Simulation summary

Experimentally, unstrained ScCuS2 (P3m1) has a volume of 18.40 Å³/atom (diffraction). According to PET-OMat-S+D3(BJ) (machine-learned potential), ScCuS₂ in P3m1 (+1.6% uniaxial strain along [0001]) has an atomic volume of 18 Å3/atom.
In the lab, MgAu (Pm-3m) shows a volume of 17.48 Å³/atom (diffraction). At the LDA level, B2 MgAu shows an atomic volume of 17 Å3/atom.
At the PBEsol level, YSeH in P6̄m2 (+1.6% uniaxial strain along [11-20]) shows an atomic volume of 16 Å3/atom.
In the lab, Al2Cu (I4/mcm) shows a volume of 14.96 Å³/atom (diffraction). According to LDA, Al₂Cu in P3̄m1 has an atomic volume of 14 Å3/atom.
Experimentally, unstrained Ag (Fm-3m) has a volume of 17.05 Å³/atom (293 K, diffraction). At the EAM (force field) level, metallic silver (-2% biaxial strain in the (001) plane) shows an atomic volume of 17 Å3/atom.
Measurements on SnBr4 (P21/c) find a volume of 38.96 Å³/atom (diffraction). At the PBE+D3(BJ) level, stannic bromide in I4/mmm shows an atomic volume of 32 Å3/atom.
In experiments on YIn3 (Pm-3m) at ambient pressure, the volume is 24.33 Å³/atom (diffraction). According to PBEsol, AuCu3-type YIn₃ (at 2 GPa) has an atomic volume of 23 Å3/atom.
According to PBEsol, tantalum diphosphide in C2/m has an atomic volume of 16 Å3/atom.
According to LDA, TaSi₃C₄ in P3m1 has an atomic volume of 11 Å3/atom.
According to MACE-MPA-0 (machine-learned potential), CoNiSi4 in P4/mmm has an atomic volume of 13 Å3/atom.
As measured, KBrF4 (I4/mcm) has a volume of 17.63 Å³/atom (diffraction). According to optB88-vdW, KBrF4 in I4/mcm has an atomic volume of 18 Å3/atom.
Measurements on SiC (P63mc) find a volume of 10.36 Å³/atom (6-layer polytype, diffraction). At the PBEsol level, 6H-carborundum in P6₃mc shows an atomic volume of 10 Å3/atom.